## tetragonal AgCuZnSiSe<sub>4</sub> [I-4]
HSE03+SOC results
computed E<sub>g</sub>^dir: 1.170 eV
hole eff. mass (directional harmonic avg.): 0.311 m0
polycrystalline shear modulus in the Voigt-Reuss-Hill approximation: 23.42 GPa
E<sub>VRH</sub>: 62.13 GPa
elastic stiffness constant C<sub>11</sub>: 80.09 GPa
elastic stiffness constant C<sub>12</sub>: 49.69 GPa

## AgHg2GaSe3S [Cm]
M06-2X results
computed E<sub>g</sub>^dir: 3.292 eV

## TaNO [C2/m], -2.4% biaxial strain in the (001) plane
DD-r²SCANH results
computed E<sub>g</sub>^dir: 3.910 eV
measured: unstrained TaNO (C2/m): smallest direct gap 2.59 eV (powder, optical)

## monoclinic mercury thallium lead bromide (HgTl<sub>2</sub>PbBr<sub>4</sub>) [C2/m]
GW (G0W0@r²SCAN) results
computed E<sub>g</sub>^dir: 3.551 eV

## HfO2 [Pca21], +1% uniaxial strain along [100], other dimensions held
HSE06 results
computed E<sub>g</sub>^dir: 6.312 eV
measured: unstrained HfO2 (phase not stated): smallest direct gap 5.9 eV

## YAgOS [R-3m]
DSH+SOC results
computed E<sub>g</sub>^dir: 2.623 eV

## BaSiP2O8 [C2/m]
r²SCAN+D4 results
computed E<sub>g</sub>^dir: 6.341 eV

## tetragonal magnesium zinc sulfide (MgZn<sub>2</sub>S<sub>3</sub>) [P-4m2]
evGW0@PBEsol results
computed E<sub>g</sub>^dir: 3.862 eV

## tetragonal Cs<sub>2</sub>GeF<sub>2</sub>Cl<sub>4</sub> [I4/mmm], (001) biaxial strain, ε = +1%
TASK results
computed E<sub>g</sub>^dir: 4.645 eV

## cubic sodium gold selenide (NaAuSe) [F-43m]
PBEsol+SOC results
remark: doubtful: the gap is so narrow that the bands may be crossed or inverted
computed E<sub>g</sub>^dir: 0.038 eV

## tetragonal ordered Na<sub>0.5</sub>Li<sub>1.5</sub>Se [P-4m2], lattice parameters set to NaLi<sub>3</sub>S<sub>2</sub> values
LDA results
computed E<sub>g</sub>^dir: 2.807 eV

## cubic HfAuGa intermetallic [F-43m]
PBEsol0 results
computed E<sub>g</sub>^dir: 1.947 eV